| compound | symmetry | case | functional | remark | result | measured |
|---|---|---|---|---|---|---|
| CoRu5Sn6 | C2/m | +1.2% biaxial strain in the (001) plane | r2SCAN meta-GGA | doubtful | cell volume per atom 19.7 Å^3/atom | - |
| TaHf2TiSi4 | Pmmm | uniaxial strain ε = +0.75% along [100] | DFT (PBEsol) | - | cell volume per atom 15.9 Å^3/atom | - |
| FeZnSn2O6 | R3 | - | DFT (PBEsol) | - | density of states within about 0.2 eV of the Fermi energy 0.508 states/eV per atom; near-EF spin polarization -95.58 %; max. atomic spin moment ms 3.562 μB | - |
| Cr2WTaC4 | C2/m | keeping the TaWV2C4 lattice | HSE06 hybrid DFT | - | magnetic moment 0.60 Bohr magnetons per atom | - |
| Sr2Ca2SbBiO | I4mm | - | DFT (PBEsol) | - | heat of formation -1.66 eV atom⁻¹ | - |
| AlLuH4F2 | I4/mmm | - | HSE06 hybrid DFT | - | unit-cell parameter a 5.304 angstrom; c 7.938 angstrom; calculated density 3.629 g/cm3; mean nearest-neighbour (NN) spacing 1.779 angstrom | - |
| C9H8BrNS | P-1 | - | rVV10 | doubtful: the cell's symmetry or starting geometry may have kept it from a lower structure | cell volume per atom 11.4 Å^3/atom | - |
| C22H12S4 | P-1 | at 3 GPa | MS0 | - | me* 2.94 m_0 | - |
| C20H8Cl2Mn2O8S2 | P-1 | - | rVV10 | - | G_VRH 5.22 GPa; Hill Young's modulus EH 13.83 GPa; polycrystalline Poisson's ratio ν (Hill average) 0.326 | - |
| chromium gallium carbide MAX phase | - | - | r2SCAN meta-GGA | - | density of states within about 0.2 eV of the Fermi energy 0.722 states/eV per atom | - |
| TaBaO3 | Pm-3m | - | PET-MAD-S 1.6 (machine-learned potential) | - | isotropic aggregate VP 5.895 km s⁻¹; polycrystalline shear wave velocity 3.346 km s⁻¹; Debye temperature from elastic wave velocities 463.5 K | - |
| GeTiO3 | P4mm | - | DFT (PBEsol) | - | directional harmonic mean hole mass ⟨1/mh*⟩⁻¹ 0.602 m_0 | - |
| Ca4As2HBr | R-3m | - | DD-r2SCANH | - | calculated energy band gap 2.50 eV | - |
| Pt4RhV3 | Amm2 | at 8 GPa | r2SCAN meta-GGA | - | unit-cell parameter a 4.345 angstrom; lattice parameter b 5.359 angstrom; c 9.450 angstrom; calculated density 15.64 g/cm3; mean nearest-neighbour (NN) spacing 2.647 angstrom; shortest Pt–neighbor distance in the first coordination shell 2.639 angstrom | - |
| In2AlGa2P4As | Cm | +1.2% uniaxial strain along [100] | r2SCAN meta-GGA | - | me* 0.12 m_0 | - |
| PtW3 | Pm-3n | keeping the V3Pt lattice | DFT (PBEsol) | doubtful | density of states within about 0.2 eV of the Fermi energy 0.785 states/eV per atom | - |
| CoFeRu4Sc6 | P4/mmm | uniaxial strain ε = +1% along [100] | optB88-vdW | - | magnetic moment 0.09 Bohr magnetons per atom | - |
| Pt9MnHf2 | P4/mmm | ferromagnetic order | mBEEF | - | magnetic moment 0.39 Bohr magnetons per atom | - |
| scheelite-type YVO4 | I41/a | -4.5% uniaxial strain along [001] | DFT (PBEsol) | - | cell volume per atom 11.4 Å^3/atom | unstrained YVO4 (I41/amd): volume = 13.28 Å³/atom (diffraction) |
| Ga5P2AsSb2 | I-4m2 | keeping the In5P2AsSb2 lattice | PET-OMAD-S+D3(BJ) (machine-learned potential) | - | G_VRH 27.12 GPa; Hill Young's modulus EH 57.34 GPa; C11 58.51 GPa; C12 -2.66 GPa; C13 8.07 GPa; C33 50.33 GPa | - |
| arsenic dioxide (AsO2) | Im-3m | - | r2SCAN+D3(BJ) | - | calculated density 5.349 g/cm3; mean nearest-neighbour (NN) spacing 1.826 angstrom; unit-cell parameter a 7.358 angstrom; avg. NN distance at the As site (2 neighbors) 1.826 angstrom | - |
| Sc2H2ClBr3 | P3m1 | - | PET-MAD-S 1.6+D3(BJ) (machine-learned potential) | - | cell volume per atom 18.5 Å^3/atom | - |
| Sn3Pd8 | C2/m | - | DFT (PBEsol) | - | lowest Γ-point phonon frequency excluding acoustic modes (imaginary reported as negative) 49.30 cm^-1 | - |
| C10H14N4NiO10 | P-1 | at 2 GPa | HSE06 hybrid DFT | - | magnetic moment 0.05 Bohr magnetons per atom | - |